Simulation summary

At the optB88-vdW level, Au2Ba in P6/mmm shows a volume per atom of 28 A^3/atom. When it is measured, the volume is 27.44 Å³/atom (diffraction).
According to DFT-PBEsol, half-Heusler RhTiSb in F-43m has a theoretical minimum vertical band gap of 1.676 eV.
At the HSE06@PBE level, CuAu-ordered AlGaN2 shows a theoretical minimum vertical band gap of 4.162 eV.
According to DFT-PBE, bct indium ((110) plane strained biaxially by +0.5%) (remark: doubtful) has a strain energy per atom of 0.329 meV atom⁻¹.
At the DFT-PBEsol level, D022 tantalum trialuminide shows a ΔEf of -0.3 eV/atom. Measurements on TaAl3 (I4/mmm) find a formation enthalpy of -26.1 kcal/mol (298 K).
At the MACE-MPA-0 (machine-learned potential) level, SnAuCd in P6_3/mmc (remark: doubtful: the cell is unstable against strain in DFT) shows a C11 of 15.17 GPa, a C12 of 94.73 GPa, a C13 of 48.04 GPa, a C33 of 79.04 GPa and a C44 of -0.95 GPa.
According to DFT-PBEsol, AlBAs2 in P-4m2 has a theoretical minimum vertical band gap of 0.582 eV.
According to DFT (LDA), Sc2BGe2 in I4/mmm has a theoretical bandgap energy of 0.0 eV.